DFT results

PBE predicts that a 2D form of Br6GdY has an a-axis lattice constant of 7.307 angstrom, a nearest-neighbor distance averaged over all atoms of 2.819 angstrom and a thickness excluding van der Waals radii of 3.245 angstrom.

PBE+D3(BJ) predicts that HfSe4Zr (space group C2/m, No. 12) has an a-axis lattice constant of 13.73 angstrom, a unit-cell parameter b of 3.732 angstrom, a c-axis length of 6.451 angstrom, a density of 6.665 g/cc, a nearest-neighbor distance averaged over all atoms of 2.671 angstrom and a cell angle beta (conventional cell) of 118.0 degrees.

PBE predicts that a sheet of PbSnO2 (+1% uniaxial strain in its plane, at right angles to a shortest lattice vector) has an a-axis lattice constant of 4.120 angstrom, a unit-cell parameter b of 7.471 angstrom, a nearest-neighbor distance averaged over all atoms of 2.226 angstrom, a thickness excluding van der Waals radii of 2.462 angstrom, a shortest Sn–X distance (X in the first shell) of 2.183 angstrom and a maximum distance from Sn to its first-shell neighbors of 2.290 angstrom.

PBE gives Cu2NiRu (space group Cm, No. 8) (+2% biaxial strain in the (100) plane) an a-axis lattice constant of 9.357 angstrom, a unit-cell parameter b of 2.586 angstrom, a c-axis length of 4.674 angstrom, a density of 9.457 g/cc, a nearest-neighbor distance averaged over all atoms of 2.522 angstrom and a shortest Ni–X distance (X in the first shell) of 2.529 angstrom.

PBEsol gives Cd2SSe (space group P-4m2) (-1.5% biaxial strain in the (001) plane) an a-axis lattice constant of 4.152 angstrom, a c-axis length of 6.089 angstrom, a density of 5.314 g/cc, a nearest-neighbor distance averaged over all atoms of 2.553 angstrom, a shortest Cd–X distance (X in the first shell) of 2.532 angstrom and a maximum distance from Cd to its first-shell neighbors of 2.618 angstrom.

PBE+D3(BJ) gives Sb2Se2Te (space group R-3m, No. 166) (-2% biaxial strain in the (0001) plane) an a-axis lattice constant of 4.027 angstrom, a c-axis length of 29.21 angstrom, a density of 6.426 g/cc, a nearest-neighbor distance averaged over all atoms of 2.862 angstrom, a shortest Sb–X distance (X in the first shell) of 2.798 angstrom and a maximum distance from Sb to its first-shell neighbors of 3.118 angstrom. In the lab, unstrained Sb2Se2Te (hexagonal, R-3m) shows a = 4.12, c = 29.5 Å (single crystal, approximate, end of single-phase solid solution range).

PBEsol gives AlB2Cr2 MAB phase (-1% biaxial strain in the (100) plane) an a-axis lattice constant of 2.915 angstrom, a unit-cell parameter b of 10.87 angstrom, a c-axis length of 2.872 angstrom, a density of 5.570 g/cc, a nearest-neighbor distance averaged over all atoms of 2.003 angstrom and a shortest Cr–X distance (X in the first shell) of 2.140 angstrom. Experimentally, AlB2Cr2 (Cmmm) has a = 2.939, b = 11.06, c = 2.971 Å (powder X-ray diffraction, on the paper's own axes).

PBE gives Ag3AsSe3 (space group R3c) (-3% biaxial strain in the (0001) plane) an a-axis lattice constant of 11.08 angstrom, a c-axis length of 9.876 angstrom, a density of 6.032 g/cc, a nearest-neighbor distance averaged over all atoms of 2.497 angstrom, a shortest Ag–X distance (X in the first shell) of 2.552 angstrom and a maximum distance from Ag to its first-shell neighbors of 2.859 angstrom. Measurements on unstrained Ag3AsSe3 (R3c) find a = 11.299, c = 8.759 Å (diffraction).